- NaLuS2 [R-3m]: DFT-r2SCAN mean atomic volume 21.6 A^3/atom; vs expt.: volume = 21.49 Å³/atom (293 K, diffraction)
- SeO2 [Pna21]: DFT-HSE06 computed energy band gap 4.23 eV
- Ag5SbSe4Br2 [Amm2]: DFT-HSE06 computed energy band gap 1.17 eV
- NaCaYF6 [P3]: PBEsol, harmonic lowest Γ-point optical phonon frequency (PBEsol, negative if imaginary) 76 cm-1, ω_max(Γ) (PBEsol, no NAC) 424 cm-1, lowest cell-doubling zone-boundary phonon frequency from PBEsol (imaginary frequencies given as negative) 77 cm-1, PBEsol frequency of the most unstable phonon mode (negative, or 0 if no mode is unstable) 0 cm-1, highest phonon frequency calculated with PBEsol 465 cm-1, ⟨ωph⟩ from PBEsol 254 cm-1